Simulation summary

vanadium cobalt nickel silicide (V2CoNiSi2) [#115], neutral Si-on-Ni antisite defect (Si_{Ni}), supercell of 24 atoms | PBE | average nearest-neighbor outward relaxation at the defect site 0.023 angstrom | largest atomic shift in the host crystal 0.048 angstrom
aluminum gallium fluoride (Al2GaF9) [#164] | AM05 (remark: doubtful: the cell and its end members may not have kept one structure) | energy of mixing ΔE_mix (reference states: AlF3 and GaF3, both in space group Pm-3m) 4.490 meV atom⁻¹
tin platinum selenide (SnPtSe4) [#164], Bi replacing Pt (Bi_{Pt}), 1 out of 4 | rVV10 | DOS within ~0.4 eV of EF 0.311 states/eV per atom
SbTaSe4 [#8] | PBE+D3(BJ) | avg. interlayer spacing 6.148 angstrom
ordered In0.5Ga0.5As(11-20) [#156], slab thickness = 6.2 Å | PBEsol | ionization potential 5.2 eV
chalcopyrite copper indium sulfide [#122] | PBE | E_form -0.5 eV per atom; vs lab value: formation enthalpy = -222 kJ/mol (give or take 0.034, from 902 to 1,110 K, by Knudsen-cell mass spectrometry)
hexagonal La2O3 [P-3m1], (0001) surface, 6.2 Å film | HSE06 | calculated energy gap 5.1 eV; vs lab value: bulk La2O3 (P-3m1): band gap = 5.5 eV (optical edge)
hexagonal cadmium sulfide(11-20), slab thickness = 8.4 Å | revPBE | ionization potential 6.1 eV; vs lab value: CdS (P63mc): ionisation energy = 7.21 eV
ordered In0.5Ga0.5N(0 1 0) [#8], slab thickness = 5.0 Å | LDA (remark: doubtful: it includes the strain energy of another functional's geometry) | E_surf 1.8 J m-2
WTaS2Te2 [#8], nanosheet, 2L | rev-vdW-DF2 | cleavage energy Ecl 0.5 J m-2
FeCoNi intermetallic [#107] | PBEsol | DOS within ~0.4 eV of EF 1.104 states/eV per atom | spin polarization P close to the Fermi level -50.79 % | maximum site-projected spin moment 2.495 Bohr magnetons
zinc blende Sn0.5Ge0.5, neutral Sn-on-Ge antisite defect (Sn_{Ge}), supercell of 32 atoms | LAK | DOS within ~0.4 eV of EF 0.036 states/eV per atom
AgMg3 intermetallic, slab cut parallel to the (0001) plane, ~12 Å thick, outermost Ag replaced by Li | PBEsol | mean nearest-neighbor separation 3.008 angstrom | thickness d from the bottommost to the topmost atom 10.17 angstrom | separation between a replacement atom and the closest atom in the rest of the thin film 3.060 angstrom
PdNi2 [P-3m1], neutral O interstitial, 27-atom cell | PBE | largest atomic shift in the host crystal 0.270 angstrom
InAgCs2Br2Cl4 [#139] | MACE-MPA-0 (machine-learned potential) | incompressibility 18 GPa
ordered GaP0.2As0.8 [#8], Si replacing As (Si_{As}) (site 1 of 2), 1 out of 12 | r2SCAN (remark: doubtful) | substitution energy E_sub 1.6 eV
Rb3Bi intermetallic [#194], (0001) facet, slab thickness = 5.8 Å | optB86b-vdW | ionization potential 2.3 eV
aluminum scandium nitride (AlSc2N3) [#139], (0 0 1) facet, slab thickness = 13.1 Å | PBE | E_surf 0.9 J m-2
β-tin Si [I41/amd], (110) surface, 11.8 Å film | PBEsol | DOS within ~0.2 eV of EF 0.430 states/eV per atom
h-barium titanate, In replacing Ti (In_{Ti}) (site 2 of 2), 1 out of 6 | PBE (remark: doubtful: the moment doesn't fit the electron count, so bands are partly filled on this k-mesh) | calculated largest energy gap near the Fermi level 2.091 eV | calculated E_gap (HOMO-LUMO) 0.000 eV; vs lab value: undoped BaTiO3 (tetragonal perovskite): band gap = 3.2 eV (approximate value)
scandium silver germanide (ScAgGe) [#189], (10-10) facet, slab thickness = 15.7 Å | rev-vdW-DF2 | DOS within ~0.2 eV of EF 0.406 states/eV per atom
Zr2CN [#166] | PBE (remark: doubtful: it includes the strain energy of another functional's geometry) | E_form -1.5 eV per atom
ordered Hf0.5Ti0.5Si2 [#38], neutral Ti-on-Hf antisite defect (Ti_{Hf}), supercell of 30 atoms | r2SCAN | DOS within ~0.4 eV of EF 0.254 states/eV per atom
layered hexagonal aluminum nitride(11-20), slab thickness = 6.6 Å | PBE | mean nearest-neighbor separation 1.884 angstrom | slab thickness d between the centres of the outermost atoms 5.047 angstrom | minimum interatomic distance 1.873 angstrom
3R-WS2 [R3m], sheet, 4 layers | r²SCAN+rVV10 (remark: doubtful) | conduction-band effective mass 0.30 mₑ
SnHfSe2Te2 [#6], nanosheet, 2L | rev-vdW-DF2 | DOS within ~0.2 eV of EF 0.218 states/eV per atom
α-Si3N4 [P31c] | PBE+D3(BJ) | calculated largest energy gap near the Fermi level 4.656 eV | calculated E_gap (HOMO-LUMO) 4.656 eV; vs lab value: optical gap = 5.6 eV (powder, diffuse reflectance edge)
ordered Hg0.25Zn0.75S(0 1 0) [#8], slab thickness = 7.7 Å | PBEsol+D3(BJ) | ionization potential 6.1 eV
AlBN2 [R3m] | SevenNet-0 (machine-learned potential) | cell volume per atom 8 Å^3/atom
BiSbSTe2 [R3m], sheet, 1 layer | PBE+D3(BJ) | E_form -0.1 eV per atom
Ni2O3 [R-3c], (0001) surface, 4.4 Å film | PBE | net magnetization 0.4 μ_B/atom
strontium copper antimonide (SrCu2Sb2) [#129], (1 1 0) facet, slab thickness = 6.8 Å | optB86b-vdW | calculated energy gap 0.0 eV; vs lab value: bulk SrCu2Sb2 (P4/nmm): band gap = 0 eV (a metal, no gap)